First-principles data

Task: estimate the HSE06+D3 result for SnSi3As4S4 in P1.
Answer: V/N 25.2 Å^3/atom

Task: estimate the PBEsol result for Hg3TeSe2 in Pm.
Answer: V/N 30.8 Å^3/atom

Q: What does r2SCAN give for Cd5HgS3TeSe2 in Cm?
A: The V/N is 28.2 Å^3/atom.

Q: What does PBEsol give for YGa3Al2 in P-3m1?
A: The V/N is 18.2 Å^3/atom.

Q: What does r2SCAN give for In6GaSn2 in C2/m?
A: The V/N is 25.8 Å^3/atom.

Task: estimate the PET-OMAD-S+D3(BJ) (machine-learned potential) result for In6TeS3Se2 in Cm.
Answer: V/N 27.0 Å^3/atom

Task: estimate the r2SCAN result for Co3NiAl3 in R3m (remark: doubtful).
Answer: V/N 12.3 Å^3/atom

Q: What does MACE-MPA-0 (machine-learned potential) give for Pd14BiPbAs4 in Cmmm?
A: The V/N is 17.4 Å^3/atom.

Task: estimate the PBEsol result for YTaO4 in I41md.
Answer: V/N 13.1 Å^3/atom
In experiments on YTaO4 (P2/c), the volume is 12.21 Å³/atom (diffraction).

Task: estimate the PET-OMAD-S (machine-learned potential) result for Ti2Al3Pt3 in Pmmn.
Answer: V/N 15.1 Å^3/atom

Q: What does PBEsol give for NbTa4Mo in P-1?
A: The V/N is 17.2 Å^3/atom.

Q: What does r2SCAN give for Hf2Co6B in Fm-3m?
A: The V/N is 11.6 Å^3/atom.

Q: What does HSE12s+SOC give for HfIrSb in P-42m?
A: The V/N is 21.1 Å^3/atom.

Task: estimate the r2SCAN result for ZrPt2Si2 in Fmmm.
Answer: V/N 16.1 Å^3/atom

Task: estimate the PBEsol result for YbPd5 in P6/mmm.
Answer: V/N 17.1 Å^3/atom

Task: estimate the HSE06+D3 result for PH4Br in P4/nmm.
Answer: V/N 13.1 Å^3/atom